Simulation summary

We ran DFT-HSE06 on CaLa3ZnAl5Th4Si6O10 (R3m) and found that its calculated band gap is 0.00 eV.
We ran r2SCAN+D4 on ZnSe2O5 (Pbcn) and found that its calculated band gap is 3.52 eV.
When BaHfTe3 (Pnma) is calculated with DFT-HSE06, the calculated band gap is 0.87 eV.
When K5AlO4 (P21/c) is calculated with DFT-HSE06, the calculated band gap is 3.70 eV.
When Na2GeBrCl3 (Cm) is calculated with G0W0 with spin-orbit coupling, the calculated band gap is 4.06 eV.
We ran DFT-HSE06 on Be3Hf2O7 (P-421m) and found that its calculated band gap is 5.60 eV.
When Li3Ti4NiPt3In3Sn (Cm) is calculated with HSE06 with spin-orbit coupling, the calculated band gap is 0.96 eV.
We ran r2SCANh on HgCd2ZnSb4 (P21) and found that its calculated band gap is 0.42 eV.
When TlCuCd2Sb2Se2S4 (I-42m) is calculated with DFT-HSE06, the calculated band gap is 2.02 eV.
We ran DD-r2SCANH with spin-orbit coupling on Cs3BiSe3 (P213) and found that its calculated band gap is 3.34 eV.
We ran DFT-HSE06 on NaMgScTeSe2 (R-3m) and found that its calculated band gap is 1.22 eV.
We ran DD-RSH-CAM with spin-orbit coupling on NH4In8(PH4)I10 (P-4) and found that its calculated band gap is 2.31 eV.
We ran r2SCAN+rVV10 on KNaGa2Te4 (C2/c) and found that its calculated band gap is 1.63 eV.
When SeOClF (Pca21) is calculated with DFT-HSE06, the calculated band gap is 4.87 eV.
We ran DFT-HSE06 on Lu2Al3C3N (P63/mmc) and found that its calculated band gap is 0.69 eV.
When Rb3Zn4As4Br (Amm2) is calculated with DFT-r2SCAN, the calculated band gap is 0.00 eV.
Experimentally, ZnS (F-43m) has a band gap of 3.8 eV (zincblende, direct). When zinc blende ZnS is calculated with DD-RSH-CAM with spin-orbit coupling, the calculated band gap is 3.95 eV.
When ZnPbP8 (Cmcm) is calculated with DFT-HSE06, the calculated band gap is 0.63 eV.
Experimentally, YBiO3 (defective fluorite-type cubic, Fm-3m) has a smallest direct gap of 3.6 eV (film, spectroscopic ellipsometry and optical transmission). When YBiO3 (R3c) is calculated with HSEsol, the calculated band gap is 4.30 eV.
Measurements on ZnGeN2 (beta-NaFeO2-type orthorhombic, Pna21) find a band gap of 3.4 eV (powder, UV-vis diffuse reflectance). We ran G0W0 with spin-orbit coupling on ZnGeN2 (Pna21) and found that its calculated band gap is 3.19 eV.
We ran DFT-HSE06 on SrNb2N4 (P21/m) and found that its calculated band gap is 2.93 eV.
We ran HSEsol on CaSm2Se4 (I-42d) (remark: 4f levels left out) and found that its calculated band gap is 2.38 eV.
When BaLaThCu3Sb4 (I212121) is calculated with DFT-HSE06, the calculated band gap is 0.28 eV.
We ran DFT-HSE06 on Al2Rh4O9 (P-3c1) and found that its calculated band gap is 3.14 eV.
When AgGa3SbAsS2 (Pmc21) is calculated with DFT-HSE06, the calculated band gap is 0.62 eV.
When (SF3)(BF4) (P23) is calculated with DFT-HSE06, the calculated band gap is 7.72 eV.
We ran DFT-HSE06 on ordered Sr0.5Ca0.5O2 (C2) and found that its calculated band gap is 5.30 eV.
We ran r2SCANh on MgCdZn2Si3As6S (P1) and found that its calculated band gap is 2.33 eV.
When CaGe5(P2Se6)3 (Pc) is calculated with DFT-HSE06, the calculated band gap is 2.31 eV.
When KSbP2S6 (P21) is measured, the optical gap is 2.9 eV (give or take 0.1, at room temperature, by diffuse reflectance, on a powder). When KSbP2S6 (P1) is calculated with DFT-r2SCAN, the calculated band gap is 2.42 eV.
When In7AlO12 (I41/acd) is calculated with DFT-r2SCAN, the calculated band gap is 1.73 eV.
We ran r2SCAN+rVV10 on GeAs2Se4 (R-3m) and found that its calculated band gap is 0.62 eV.